DFT results

formula; space group; system; method; remark; result; measured
CdZnSe2; R3m; -; DFT (PBEsol); -; "density 5.513 g/cm^3; nearest-neighbor distance averaged over all atoms 2.492 Å; unit-cell parameter a 4.137 Å; lattice parameter c 20.47 Å; average nearest-neighbor distance at the 4-coordinate Se site 2.545 Å"; -
delafossite CuGaO2; -; +1% (0001) biaxial strain; DFT (PBEsol); -; "energy difference ΔE with respect to the unstrained lattice 1.671 meV per atom; average in-plane stress (σxx + σyy)/2 (tensile > 0) 2.724 GPa"; -
NiAs-type AuSn; -; -0.8% (11-20) biaxial strain; DFT (PBEsol); -; bulk resistivity at room temperature 11.1 uOhm cm; unstrained AuSn (P63/mmc): resistivity = 11.1 μΩ cm (298 K)
A7 Sb; -; under 1.5 GPa; DFT (PBE); doubtful; density of states within about 0.2 eV of the Fermi energy 0.075 states/eV per atom; -
rock salt YAs; -; -; PET-MAD-S 1.6 (machine-learned potential); -; V/N 24.6 Å³ per atom; volume = 24.21 Å³/atom (diffraction)
antifluorite K2S; -; under 2 GPa; PET-OMat-S (machine-learned potential); -; V/N 31.7 Å³ per atom; K2S (Fm-3m) at ambient pressure: volume = 33.65 Å³/atom (diffraction)
zinc blende BeSe; -; under 12 GPa; DFT (PBEsol); without LO-TO splitting; top zone-centre optical mode 599 cm-1; BeSe (F-43m): highest zone-centre phonon = 501 cm⁻¹ (film, Raman scattering)
D019 Mg3Cd; -; -; SCAN; -; V/N 20.9 Å³ per atom; -